Within r2SCAN-L, ThCr2Si2-type SrCo₂Si₂ (remark: doubtful: it includes the strain energy of another functional's geometry) is found to have a formation energy of -0.49 eV/atom. CoGe2I6 [C2/m] was studied in r2SCAN+rVV10 (remark: doubtful), where its hole mass (harmonic mean over directions) equals 0.560 m_e. Experimentally, Cu3AsS4 (Pmn21) has a volume of 18.27 Å³/atom (diffraction). Within PBEsol, luzonite (Cu₃AsS₄) is found to have a volume of 17.8 Å³/atom. 2H-WS₂ was studied in PBEsol on HSE06 bands with spin–orbit coupling, where its hole mobility at 300 K (in the basal plane) equals 997.5 cm²/(V s), its hole mobility at 300 K (along c) equals 602.1 cm²/(V s), its hole mobility at 300 K (along the stress) equals 997.5 cm²/(V s) and its hole mobility at 300 K (across the stress, on average) equals 799.8 cm²/(V s). Within r2SCAN, Ti₃MnAu₈ [Immm, No. 71] is found to have a volume of 16.9 Å³/atom. Within WC, FeNiCu2 [I-4m2] is found to have a magnetic moment of 0.86 μB/atom. Within HSE06, Nb5Ni [Cmmm] (+2% biaxial strain in the (001) plane, other dimensions held) is found to have a calculated band gap of 0.00 eV. Li₂InGaSe₄ [I4̄, No. 82] (at 3 gigapascals) was studied in SevenNet-0+D3(BJ) (machine-learned potential), where its volume equals 22.6 Å³/atom. Within PBEsol, RhCu₅ [Cmmm, No. 65] (shear strain of +1.8% between the [100] and [001] directions) is found to have a density of states within about 0.2 eV of the Fermi level of 0.483 states/eV per atom, an energy relative to the unstrained cell of 1.107 meV/atom and a shear stress of 1.655 GPa. Within MACE-MPA-0 (machine-learned potential), Ti3PtN [Pm-3m] is found to have a bulk modulus of 191 GPa. Cd₂I₃Cl₃ [C2, No. 5] was studied in PET-OMAD-S (machine-learned potential), where its volume equals 41.3 Å³/atom. Lu₁₀CuAu [I4/mmm, No. 139] ([001] axis strained uniaxially by -1.2%) was studied in HSE06, where its density of states within about 0.4 eV of the Fermi level equals 1.012 states/eV per atom, its energy relative to the unstrained cell equals 0.702 meV/atom and its uniaxial stress, positive in tension equals -0.723 GPa. Sr₂Ir₃Ag [R3̄m, No. 166] was studied in HSE06 (remark: doubtful: it includes the strain energy of another functional's geometry), where its formation energy equals -0.13 eV/atom. Within r2SCANh, Ca₂MgN₂ [C2/m, No. 12] (biaxially strained by -1% in the (001) plane) is found to have a calculated band gap of 1.21 eV. Measurements on unstrained BaHgSe2 (Pmc21) find a band gap of 1.56 eV (optical diffuse reflectance spectroscopy). BaHgSe2 [Amm2] (+1% uniaxial strain along [100]) was studied in EV93, where its calculated band gap equals 1.51 eV. Within LDA, Ti₂MoVN₄ [P3m1, No. 156] (using the Cr₂MoVN₄ cell parameters) is found to have a density of states within about 0.2 eV of the Fermi level of 0.624 states/eV per atom. Within PBEsol, PbHg₃Te₄ [P4̄3m, No. 215] is found to have a bulk modulus of 37 GPa. Within PBEsol, TaMo₅ [C2/m, No. 12] is found to have a bulk modulus of 269 GPa. CuNCO [Cmcm, No. 63] was studied in rev-vdW-DF2 (remark: without LO-TO splitting), where its highest zone-center phonon equals 2132 cm-1. Within r2SCAN+SOC, Ga₃SbN₃As [P3m1, No. 156] is found to have a volume of 14.8 Å³/atom. Within MACE-MPA-0 (machine-learned potential), SrCuGe₃ [I4mm, No. 107] is found to have a lowest optical phonon at the zone centre (negative if imaginary) of 73.35 cm⁻¹. When unstrained MgSe (zincblende, F-43m) is measured, the band gap is 4.0 eV. Within HSE06, zinc-blende MgSe (biaxially strained by +1.2% in the (001) plane) is found to have a calculated smallest direct gap of 3.559 eV. Sr₃SSe₂ [Immm, No. 71] was studied in HSE06, where its calculated smallest direct gap equals 3.566 eV. Within HSE06, Ti₅TaAl₂C₄ [P3̄m1, No. 164] is found to have a volume of 12.7 Å³/atom. Within r2SCAN, V6CN5 [P-3m1] is found to have a density of states within about 0.4 eV of the Fermi level of 0.774 states/eV per atom. Zr₆Si₂P [P6̄2m, No. 189] was studied in HSE06, where its density of states within about 0.2 eV of the Fermi level equals 0.235 states/eV per atom. Within PET-OMAD-S+D3(BJ) (machine-learned potential), Li₂HgSiSe₄ [I4̄2m, No. 121] is found to have a bulk modulus of 43 GPa. Within LDA, RhAl [P4/mmm, No. 123] is found to have a density of states within about 0.2 eV of the Fermi level of 0.277 states/eV per atom, a mean Fermi velocity of 5.315 10⁵ m/s, a Drude plasma energy (mean over directions) of 5.032 eV, a Drude plasma energy (in the basal plane) of 5.006 eV, a Drude plasma energy (along c) of 5.082 eV and a resistivity times mean free path, ρλ (mean over directions) of 16.55 10⁻¹⁶ Ω m². Within r2SCAN+SOC, K₂BaTa₂O₇ [I4/mmm, No. 139] (at 4 gigapascals) is found to have a volume of 14.2 Å³/atom. Within PBEsol, ScHfTaO6 [P42nm] (+4.5% uniaxial strain along [100], other dimensions held) is found to have an energy relative to the unstrained cell of 19.50 meV/atom and a uniaxial stress, positive in tension of 11.28 GPa. PbCdSnTe3 [P3m1] was studied in r2SCAN+SOC, where its calculated band gap equals 0.00 eV. ZrNbMo [I4mm] was studied in MACE-MPA-0 (machine-learned potential), where its bulk modulus equals 150 GPa.